Simulation summary

compound  symmetry  theory  volume [Å³ per atom]  lab value
lanthanum metaborate  C2/c  r2SCAN+rVV10  10.4  volume 10.60 Å³/atom (diffraction)
Co7Al  Fm-3m  r2SCAN meta-GGA  11.1  -
Ir2SrO6  P-31m  r2SCAN meta-GGA  14.1  -
Ni9Co3P4  P1  r2SCAN meta-GGA  10.7  -